Formula	Symmetry	Case	Functional	Remark	Result	measured
BaPbSn2O6	P4/mmm	-	MACE-MPA-0 (machine-learned potential)	-	bulk modulus 137 GPa	-
Pb4Te3Se	Pm-3m	-2% uniaxial strain along [110]	PBEsol	-	volume 31.8 Å³ per atom	-
IrPdSi4	R-3m	under an applied pressure of 2 GPa	r²SCAN+rVV10	-	density of states within about 0.2 eV of the Fermi level 0.183 states/eV per atom	-
cristobalite-type BPO4	-	+1.6% biaxial (001) strain at constant perpendicular cell length	HSE06@PBE	-	calculated band gap 9.30 eV	-
Sn3SSe5	R3	+0.75% biaxial strain in the (0001) plane	PBE+D3(BJ)	-	energy relative to the unstrained cell 0.969 meV/atom; mean in-plane stress, positive in tension 0.835 GPa	-
LaFe4P12	Im-3	-0.5% biaxial strain parallel to (001)	MACE-MPA-0 (machine-learned potential)	-	energy relative to the unstrained cell 0.879 meV/atom; mean in-plane stress, positive in tension -2.023 GPa	-
Nb3Mo3C4	P4mm	-0.8% biaxial strain in the (001) plane	r2SCAN	-	strain normal to the (001) plane 0.499 %	-
TaVSe5	Pm	-	PBE+U	-	calculated band gap 0.48 eV	-
AlP	P-6m2	under an applied pressure of 2 GPa	LDA	-	volume 15.9 Å³ per atom	-
Li2Sn5	P4/mbm	-	LDA (VWN)	-	calculated band gap 0.00 eV	-
double perovskite Cs2AgInF6	Fm-3m	-	PBEsol	-	mean electron effective mass 0.42 electron masses	-
InTe	C2/m	-	LDA	-	volume 30.1 Å³ per atom	InTe (Fm-3m): volume 29.22 Å³/atom (diffraction)
PdAu	R-3m	-	PBE	doubtful: it includes the strain energy of another functional's geometry	formation energy -0.02 eV per atom	-
GaAl2InO6	R3	-	PBEsol	-	mean electron effective mass 0.29 electron masses	-
AlB2-type BaGa2	-	-	WC	-	density of states at the Fermi level 0.773 states/eV per atom; mean Fermi velocity 2.713 10⁵ m/s	-
Co3Ni5Si3Ge	Pm	[001], [100] shear strain component = +1.12%	PBE	-	density of states within about 0.4 eV of the Fermi level 0.628 states/eV per atom	-